Computed values

Bi2Ga4O9 [Pbam, no. 55] was studied in HSE, where its calculated minimum vertical gap between the valence and conduction bands equals 4.22 eV. When it is measured, the band gap is 2.75 eV (powder).
Ti10Ga3Sb3 [Fmm2, no. 42] was studied in r²SCAN, where its atomic volume equals 17 Å³/atom.